First-principles data

We ran r2SCAN on bixbyite In2O3 (space group Ia-3) and found that its zero-frequency permittivity ε(0) used in polaron modelling is 10.5.
When CeCmO₄ (space group R3̄m) is calculated with r2SCAN, the bulk modulus B_0 is 180 GPa.
When Ra₂PbTiO₆ (space group P6₃/mmc) is calculated with r2SCAN, the ΔH_f is -2.58 eV/atom.
We ran Eliashberg theory (on r2SCAN's linear response, with PBEsol's spin-orbit correction) on HfNb₄N (space group I4/mmm) (spin-orbit: if heavy) and found that its superconducting transition temperature from isotropic Eliashberg theory is 4.7 K, its anisotropic Eliashberg T_c (r2SCAN, with any spin-orbit correction) is 4.9 K, its λ_ep is 0.71, its Allen-Dynes logarithmic average frequency ω_ln (r2SCAN, any SOC correction included) is 16.2 meV, its γ (r2SCAN, with SOC correction if any) is 18.73 mJ/(mol K²) and its clean-limit λ_L (r2SCAN, SOC-corrected where applicable) is 49 nm.
We ran r2SCAN+rVV10 on Pt₂GeS₆ (space group P3̄1m) and found that its modulus of rigidity is 30 GPa and its modulus of elasticity is 73 GPa.
When Na₄AgAlTe₄ (space group Pbca) (temperature: 300) is calculated with Boltzmann equation in r2SCAN+rVV10, the mean phonon Γ/ω (r2SCAN+vdW, 300 K) is 7.7 % and the wave-like tunneling fraction of the lattice thermal conductivity at 300 K from r2SCAN with van der Waals corrections is 56 %.
We ran r2SCAN on PdSi₂ (space group Fm3̄m) and found that its ΔH_f is -0.14 eV/atom.
We ran PBEsol on ScZn₂ (space group P6₃/mmc) and found that its ΔH_f is -0.37 eV/atom.
When Sc₃HfN₄ (space group Pm3̄m) is calculated with r2SCAN, the r2SCAN resistivity of a square wire of width 8 nm at 300 K is 25.1 μΩ·cm.
We ran r2SCAN+U on rhombohedral perovskite LaCuO₃ and found that its mean atomic volume is 11.5 Å3/atom. Experimentally, it has a volume of 11.54 Å³/atom (diffraction).
We ran r2SCAN on vacancy-ordered double perovskite Cs₂SnI₆ and found that its mean atomic volume is 46.1 Å3/atom. Experimentally, Cs2SnI6 (Fm-3m) has a volume of 43.67 Å³/atom (293 K, diffraction).
When AuGaTeS (space group Pna2₁) is calculated with HSE06, the calculated bandgap energy is 1.66 eV.
We ran r2SCAN on Pd6Zn5 (space group I4/mmm) and found that its modulus of rigidity is 56 GPa and its modulus of elasticity is 151 GPa.
We ran r2SCAN on CuNi₅S₄ (space group C2) (spin-orbit: if heavy) and found that its ρ(300 K) for 8 nm × 8 nm wire (r2SCAN, SOC-corrected where applicable) is 46.1 μΩ·cm.
We ran HSE06 on Ca₄SbBr₅ (space group P2/m) and found that its calculated bandgap energy is 2.08 eV.
When PdPtP₄ (space group P2₁/c) is calculated with HSE06, the calculated bandgap energy is 0.71 eV.